Computed values

According to DFT (LDA), Hf₂GaAl intermetallic in Cmmm (ε_biax = -1% in the (010) plane) has a V/N of 17 A^3/atom.
According to DFT (r2SCAN), Ba3ZrTi2O9 in Cmm2 (+1.6% biaxial strain in the (100) plane) has a total energy per atom referenced to zero strain of 5.610 meV per atom and a direction-averaged in-plane stress σip (positive for tension) of 4.303 GPa.
According to DFT (LDA), MoSeTe in P-6m2 (-1.5% biaxial strain in the (0001) plane) has a V/N of 21 A^3/atom.
According to DFT-PBEsol, the gallium aluminum nitride Ga₃AlN₄ in P3m1 (+1.6% [0001] uniaxial strain) has a V/N of 11 A^3/atom.
According to DFT-PBEsol, Rh₆AgNi intermetallic in P-6m2 has a magnetization M of 0.5 μB per atom.
According to PBE+D4, Sr2SeSO2 in Cc (+2% biaxial strain in the (001) plane) has a V/N of 22 A^3/atom.
According to PET-MAD-S 1.6 (machine-learned potential), PbGeC₂ in P3m1 (keeping the PbSiC₂ lattice) has a bulk modulus B of 177 GPa.
According to DFT-PBE, the titanium cobalt germanide TiCoGe in P-62m has a magnetization M of 0.0 μB per atom.
At the DFT-PBE level, the barium zinc boride BaZn₂B₂ in I4/mmm shows a DOS near EF (about ±0.2 eV) of 0.427 states/eV per atom, a polycrystalline shear modulus in the Voigt-Reuss-Hill approximation of 32.05 GPa, a Young's modulus E in the Hill approximation of 82.08 GPa, a C11 of 171.0 GPa, a C12 of 5.71 GPa and a C13 of 31.61 GPa.
According to DFT-PBE, a sheet of LaOBiS2 (+1.6% biaxial strain in its plane) has a mean nearest-neighbour (NN) spacing of 2.539 Å, a thickness d from the bottommost to the topmost atom of 10.95 Å, a shortest S–X distance (X in the first shell) of 2.493 Å and a longest S bond length in the first coordination shell of 2.918 Å.
At the DFT (LDA) level, HfGe₂TiO₈ in Pmm2 shows a calculated Eg of 1.9 eV.
At the vdW-DF-cx level, SnGe₃O₇ in C2 shows a calculated smallest direct gap of 2.109 eV.
At the PET-OMat-S (machine-learned potential) level, Nd2CuO4-type La₂PdO₄ (pressure: 2 GPa) shows a V/N of 15 A^3/atom. Experimentally, La2PdO4 (I4/mmm) at ambient pressure has a volume of 14.82 Å³/atom (diffraction).
According to MACE-MPA-0 (machine-learned potential), the magnesium zinc oxide MgZnO₂ in P4/mmm (remark: without LO-TO splitting) has a highest-frequency Γ mode without LO–TO splitting of 460 cm⁻¹.
According to DFT-PBE, Ti₆AlSiC₄ in P-6m2 (+2% [1-100] uniaxial strain) has a DOS near EF (about ±0.4 eV) of 0.324 states/eV per atom, a total energy per atom referenced to zero strain of 4.700 meV per atom and a σ (uniaxial, tension positive) of 6.183 GPa.
At the DFT-PBE level, VWO4 in Pc (remark: doubtful) shows a highest spin magnetic moment among all atomic sites of 1.621 μB.
According to DFT-PBE, paraelectric hexagonal YGaO₃ (remark: without LO-TO splitting) has a highest-frequency Γ mode without LO–TO splitting of 682 cm⁻¹.
At the DFT-PBEsol level, Ga₂PSb in P-4m2 (keeping the In₂PSb lattice) (remark: doubtful) shows a C44 of 29.20 GPa, an isotropic Poisson ratio (VRH) of -0.048, a polycrystalline longitudinal elastic wave velocity vl of 3.503 km/s, a vt (polycrystal) of 2.533 km/s and an elastic Debye temperature θD of 263.1 K.
According to PET-OMAD-S (machine-learned potential), Zr4MoC5 in R-3m (+1.6% uniaxial strain along [0001]) has a V/N of 12 A^3/atom.
At the DFT-PBEsol level, hcp hafnium in P6₃/mmc shows a V/N of 22 A^3/atom. In the lab, Hf (P63/mmc) shows a volume of 22.35 Å³/atom (diffraction).
According to DFT-PBE, TaNbCN in R3m (remark: doubtful: it includes the strain energy of another functional's geometry) has a heat of formation of -0.9 eV/atom.
At the DFT (r2SCAN) level, an atomically thin sheet of zirconium disulfide (isotropic in-plane strain of +0.75%) shows a conduction band minimum below the vacuum level of 5.2 eV.
According to DFT (r2SCAN), the indium mercury sulfide InHgS in P4/mmm has a calculated Eg of 0.0 eV.
According to DFT (LDA), the lead hafnium titanium oxide Pb₂HfTiO₆ in Fm-3m has a heat of formation of -2.8 eV/atom.
At the hybrid DFT (HSE06) level, the barium lead titanium oxide BaPbTi₂O₆ in P4mm shows a calculated smallest direct gap of 3.495 eV.
According to DFT-PBE, AuCuIn intermetallic in Cmcm has a V/N of 18 A^3/atom.
At the DFT (r2SCAN) level, the indium gallium phosphide In₃GaP₄ in I-43m shows a DOS near EF (about ±0.2 eV) of 0.295 states/eV per atom.
At the SevenNet-l3i5 (machine-learned potential) level, ScCuOTe in Pmm2 (ε_biax = +3% in the (001) plane) shows a wavenumber of the lowest-lying optical phonon at the Brillouin zone centre (negative if imaginary) of 37.03 cm⁻¹.
According to GLLB-SC, the gallium aluminum phosphide Ga₅AlP₆ in P3m1 has a hole effective mass mh* harmonically averaged over directions of 0.266 m_0.
At the DFT (LDA) level, rock-salt SnSb in Fm-3m (+1% uniaxial strain along [001], other dimensions held) shows a wavenumber of the lowest-lying optical phonon at the Brillouin zone centre (negative if imaginary) of 64.49 cm⁻¹.
At the GW (G0W0 from PBE) level, marcasite-type FeSe2 in Pnnm (+3% uniaxial strain along [001], other dimensions held) (remark: doubtful) shows a calculated smallest direct gap of 0.641 eV.
According to DFT (LDA), ZnSiAs2 in P3m1 has a calculated Eg of 0.0 eV. As measured, ZnSiAs2 (chalcopyrite, I-42d) has a band gap of 1.74 eV (300 K).